Computed values

VTiSe3Te (Pm) | PBEsol+DMFT | calculated band gap: 0.00 eV
AgAu2CoIn2 (P3m1) | DFT (r2SCAN) | density: 12.60 g/cm³ | mean distance to the nearest neighbour: 2.782 Å | lattice constant a: 4.559 Å | lattice constant c: 5.789 Å | mean distance from the Co site to its 14 nearest neighbours: 2.992 Å
B7N3P3As (Imm2), +1.6% [001] uniaxial strain | GFN1-xTB (tight binding) | volume: 9.5 Å³/atom
Li3In2 (R-3m), (0001) biaxial strain, ε = -0.5% | PET-OMat-S (machine-learned potential) | energy relative to the unstrained cell: 0.259 meV/atom | mean in-plane stress, positive in tension: -0.452 GPa
TbPd4Au (F-43m) | DFT (PBEsol) | formation energy: -0.56 eV/atom
Ti2CoN2 (I4/mmm) | r2SCAN-L (remark: doubtful) | magnetic moment: 0.13 μB/atom
YAl2Ga6 (P6/mmm) | DFT (r2SCAN) | density: 5.665 g/cm³ | mean distance to the nearest neighbour: 2.663 Å | mean distance from the Y site to its 14 nearest neighbours: 3.092 Å
SnTe (Pnma), (100) biaxial strain, ε = +2.4% | r2SCAN+rVV10 | volume: 33.7 Å³/atom [experiment: unstrained SnTe (Fm-3m): volume = 31.55 Å³/atom (diffraction)]
AgBC4PN3 (R3m), +2.4% [11-20] uniaxial strain | PET-OMat-S (machine-learned potential) | energy relative to the unstrained cell: 0.021 meV/atom | uniaxial stress, positive in tension: 0.214 GPa
Cu6V2S4TeSe3 (Cm), (001) biaxial strain, ε = +0.5% | DFT (r2SCAN) | hole mass (harmonic mean over directions): 0.576 m_e | energy relative to the unstrained cell: 0.163 meV/atom | mean in-plane stress, positive in tension: 0.373 GPa
KLiWO4 (I-4) | hybrid DFT (HSE06) | volume: 19.5 Å³/atom
Cu3Ga (Pm-3m) | DFT (r2SCAN) | lattice constant a: 3.649 Å | density: 8.899 g/cm³ | mean distance to the nearest neighbour: 2.580 Å
Ag2SnS2Te (Cmc21) | hybrid DFT (HSE06) | calculated band gap: 1.22 eV
La4CuIn3 (P4/mmm) | optPBE-vdW (remark: doubtful: it includes the strain energy of another functional's geometry) | formation energy: -0.44 eV/atom
Ba2GaNbO6 (P4/mmm), -0.8% [100] uniaxial strain | DFT (r2SCAN) | calculated band gap: 1.00 eV
Ag7Cu (I4/mmm) | DFT (PBEsol) | formation energy: 0.04 eV/atom
21H-SiC, ε_biax = +3% in the (0001) plane, all other strains zero | DFT (r2SCAN) (remark: without LO-TO splitting) | highest zone-center phonon: 938 cm-1 [experiment: unstrained SiC (3C (zinc blende), F-43m): highest zone-centre phonon = 797.5 cm⁻¹ (292 K, FTIR reflectance)]
Pu3Si2 (P4/mbm) | hybrid DFT (HSE06) | calculated band gap: 0.00 eV
MgV5O12 (C2), +2% [100] uniaxial strain | DFT (r2SCAN) | magnetic moment: 0.17 μB/atom
WRh2Al (P4/mmm) | DFT (PBEsol) | formation energy: -0.60 eV/atom
Cd2LaRh (Cmcm) | DFT (r2SCAN) | lattice constant a: 4.252 Å | lattice constant b: 9.828 Å | lattice constant c: 8.709 Å | density: 8.518 g/cm³ | mean distance to the nearest neighbour: 2.719 Å | shortest distance from Rh to its first shell of neighbours: 2.584 Å
CeTi2B2 (I4/mmm) | MACE-MPA-0 (machine-learned potential) | lowest optical phonon at the zone centre (negative if imaginary): 86.95 cm⁻¹
V4AuAlB2 (P-6m2) | hybrid DFT (HSE06) | formation energy: -0.36 eV/atom
Ru2AgCu4 (R3m), (0001) biaxial strain, ε = +0.75% | PET-OMAD-S (machine-learned potential) | volume: 13.0 Å³/atom
Pb2Zn4SSe5 (Cm) | DFT (r2SCAN) | electron effective mass: 0.90 m_e
Sc2Pt8P (P4/mmm) | DFT (PBEsol) | density of states within about 0.4 eV of the Fermi level: 0.384 states/eV per atom
Pt8Al (I4/mmm), -2% [001] uniaxial strain | SevenNet-0 (machine-learned potential) | volume: 15.5 Å³/atom
VS (P63mc), ↑↑↓↓ | DFT (PBEsol) | magnetic moment: 0.00 μB/atom
BeCdHgSe3 (Cm) | PET-MAD-S 1.6 (machine-learned potential) | volume: 24.5 Å³/atom
V6MnCo (Cmmm), (010) biaxial strain, ε = -0.75% | DFT (r2SCAN) | volume: 12.1 Å³/atom
RbKNaSb (P-6m2) | hybrid DFT (HSE06) | calculated band gap: 0.86 eV
Y4Pt4GaSn (P4/m) | DFT (r2SCAN) | volume: 21.5 Å³/atom